With MACE-MPA-0 (machine-learned potential), we obtain for beta-niobium hemicarbide [P-31m, No. 162] an atomic volume of 14.2 Å³ per atom.
With WC, we obtain for rhombohedral LiYOSe [R3m, No. 160] a CBM effective mass of 0.41 mₑ.
Calculations on IrRh5Ni3 [P31m] with r²SCAN+rVV10 yield a magnetic moment per atom of 0.38 μB per atom.
With SevenNet-l3i5 (machine-learned potential), we obtain for Cs2OsO2F4 [C2/m] (+2.4% uniaxial strain along [001]) an E_strain of 0.489 meV per atom and a uniaxial stress (+ tensile, − compressive) of 0.305 GPa.
Calculations on half-Heusler NbRuSb [F-43m] (-2.4% biaxial strain in the (001) plane) with GLLB-SC yield a theoretical energy gap of 0.76 eV.
Calculations on tetragonal Sc₄SiSe₃ [I4/mmm, No. 139] with r2SCAN meta-GGA yield a lowest ω_opt(Γ) (< 0 if imaginary) of 101.2 cm⁻¹.
With HSE06 hybrid DFT, we obtain for triclinic BaSrPb₂Br₈ (barium strontium lead bromide) [P-1, No. 2] (remark: doubtful: it includes the strain energy of another functional's geometry) an enthalpy of mixing ΔH_mix from the C2/m end members SrPbBr₄ and BaPbBr₄ of 1.335 meV per atom.
Calculations on tetragonal Sc₃InAlN₅ (scandium indium aluminum nitride) [I4mm, No. 107] with DFT (PBEsol) (remark: without LO-TO splitting) yield a highest phonon wavenumber at q = 0 (without LO–TO splitting) of 764 cm⁻¹.
With r2SCAN meta-GGA, we obtain for rhombohedral CdInPSe [R3m, No. 160] a lattice parameter a of 4.230 Å, a cell parameter along the c axis of 21.05 Å, a ρ_calc of 5.151 g/cm³ and a mean nearest-neighbour distance of 2.573 Å.
Calculations on monoclinic Th₃S₃H₃IBr₂ [Cm, No. 8] with rVV10 yield a Voigt–Reuss–Hill shear modulus of 19.73 GPa, an E_VRH of 49.91 GPa and a Poisson's ratio νH in the Hill approximation of 0.265.
Calculations on trigonal LuTiSbO₆ [P312, No. 149] with vdW-DF2 yield a bulk modulus K of 143 GPa.
Calculations on tetragonal La₂Y₂Pt₂O (lanthanum yttrium platinum oxide) [I4/mmm, No. 139] with DFT (PBEsol) yield an intrinsic resistivity at 300 K of 50.2 uOhm cm.
With r2SCAN meta-GGA, we obtain for tetragonal Pt₂AuIn intermetallic [P4/mmm, No. 123] a lowest ω_opt(Γ) (< 0 if imaginary) of 84.72 cm⁻¹.
With DFT (PBEsol), we obtain for hexagonal KBeSb (potassium beryllium antimonide) [P6₃/mmc, No. 194] an atomic volume of 27.1 Å³ per atom.
With r2SCAN meta-GGA, we obtain for monoclinic Ge₄O₂SBr₂ [C2/m, No. 12] a ρ_calc of 4.389 g/cm³, a mean nearest-neighbour distance of 2.198 Å, a lattice parameter a of 14.72 Å, a b of 3.741 Å, a cell parameter along the c axis of 7.441 Å and a β (conventional cell) of 108.2 deg.
With DFT-LDA, we obtain for orthorhombic Al₃NPAs [Imm2, No. 44] a theoretical energy gap of 0.46 eV.
Calculations on Y2C electride [R-3m] with HSE06 hybrid DFT (remark: doubtful: it includes the strain energy of another functional's geometry) yield an E_form of -0.43 eV/atom.
With r²SCAN+rVV10, we obtain for rhombohedral Na₂PbCdCl₆ (sodium lead cadmium chloride) [R3, No. 146] a theoretical smallest direct gap of 4.185 eV.
Calculations on orthorhombic TaTiN₂ (tantalum titanium nitride) [Pmn2₁, No. 31] with LAK (remark: doubtful: it includes the strain energy of another functional's geometry) yield an E_form of -1.10 eV/atom.
Calculations on cubic LiZrRhSn intermetallic [F-43m, No. 216] (biaxial ε∥ = -1.5%, (001) plane) with SevenNet-l3i5 (machine-learned potential) yield an atomic volume of 17.0 Å³ per atom.
Calculations on rhombohedral ordered MgSe₀.₂₅Te₀.₇₅ [R3m, No. 160] (biaxial ε∥ = -1.6%, (0001) plane) with r2SCAN meta-GGA yield a low-frequency dielectric constant of 7.2.
With DFT (PBEsol), we obtain for MgCd2S3 [P3m1] (-3% biaxial strain in the (0001) plane) a low-frequency dielectric constant of 8.3.
With HISS, we obtain for orthorhombic LaPdInGa₂ intermetallic [F222, No. 22] a N(E) within ~0.4 eV of EF of 0.354 states/eV per atom.
With SevenNet-0 (machine-learned potential), we obtain for tetragonal Li₂TlAsO₄ [I-42m, No. 121] an atomic volume of 14.1 Å³ per atom.
With r2SCAN meta-GGA, we obtain for VW2S4 [C2/m] an atomic volume of 16.6 Å³ per atom.
With PET-OMAD-S (machine-learned potential), we obtain for hexagonal Y₃CuSi₂Al₃ [P-62m, No. 189] a bulk modulus K of 87 GPa.
With PET-OMAD-S (machine-learned potential), we obtain for Hg2Zn2S3Se [R3m] an atomic volume of 23.0 Å³ per atom.
With revTPSS, we obtain for trigonal ordered ZnSe₀.₂₅Te₀.₇₅ [P3m1, No. 156] a CBM effective mass of 0.12 mₑ.
With r2SCAN meta-GGA, we obtain for high-pressure δ-divanadium pentoxide (shear strain of +1.5% between the [001] and [010] directions) (remark: without LO-TO splitting) a highest phonon wavenumber at q = 0 (without LO–TO splitting) of 968 cm⁻¹. Measurements on unstrained V2O5 (layered V2O5 (PDF 41-1426), Pmmn) find a highest zone-centre phonon of 996 cm⁻¹ (powder, operando Raman spectroscopy).
With DFT-LDA, we obtain for triclinic ZrTiV₂O₈ (zirconium titanium vanadium oxide) [P1, No. 1] (remark: doubtful: it includes the strain energy of another functional's geometry) an E_form of -3.12 eV/atom.
Calculations on tetragonal Cu₂HgSiSe₄ [I-42m, No. 121] with DFT (PBEsol) yield an elastic stiffness c44 of 34.47 GPa, a Poisson's ratio νH in the Hill approximation of 0.339, a longitudinal acoustic velocity (polycrystalline average) of 4.034 km/s, a transverse elastic wave velocity in the polycrystal of 1.991 km/s and a Debye characteristic temperature from elastic data of 237.3 K.
With LMBJ, we obtain for orthorhombic LiInSSe [I2₁2₁2₁, No. 24] (+3% [100] uniaxial strain) a theoretical smallest direct gap of 3.037 eV.